Calculations on Ag6Cl8Hg in Fm-3m with PET-OMat-S (machine-learned potential) yield a bulk modulus of 35 GPa.

With PBE, we obtain for S3SeW2 in P-3m1 (remark: doubtful: it includes the strain energy of another functional's geometry) a formation energy of -0.80 eV per atom.

Calculations on cubic perovskite barium metagermanate (C2/m symmetry prior to optimization) with r2SCAN yield a formation energy of -2.36 eV per atom.

With SevenNet-0 (machine-learned potential), we obtain for N2OSiTi in Cc (under uniaxial strain of -0.5% in the [001] direction) a lowest optical phonon at the zone centre (negative if imaginary) of 135.2 cm⁻¹.

With MACE-MPA-0 (machine-learned potential), we obtain for HfZrSn2O8 in Pmmm a bulk modulus of 192 GPa.

Calculations on NbOTe in Pmn21 (external pressure of 20 GPa) with WC yield a density of states within about 0.2 eV of the Fermi level of 0.528 states/eV per atom.

Calculations on Au4P4PbSi in Amm2 with PBEsol (remark: doubtful: it includes the strain energy of another functional's geometry) yield a formation energy of -0.02 eV per atom.

Calculations on GeSi3 in R-3m with PBEsol (remark: without LO-TO splitting) yield a highest zone-center phonon of 522 cm⁻¹. As measured, Si0.75Ge0.25 (diamond-type random alloy, Fd-3m) has a highest zone-centre phonon of 502 cm⁻¹ (film, 300 K, Raman scattering).

With r2SCAN, we obtain for Al2GaIn3N6 in P3m1 a volume of 13.1 Å³ per atom.

Calculations on lead metastannate in Amm2 with LDA (remark: doubtful: it includes the strain energy of another functional's geometry) yield a formation energy of -1.66 eV per atom.

With PBEsol, we obtain for Al2Ga3N6Sc in P31m (-0.5% biaxial strain parallel to (0001)) a volume of 11.4 Å³ per atom.

With PBE, we obtain for HgTe2Zn in P63mc a formation energy of -0.31 eV per atom.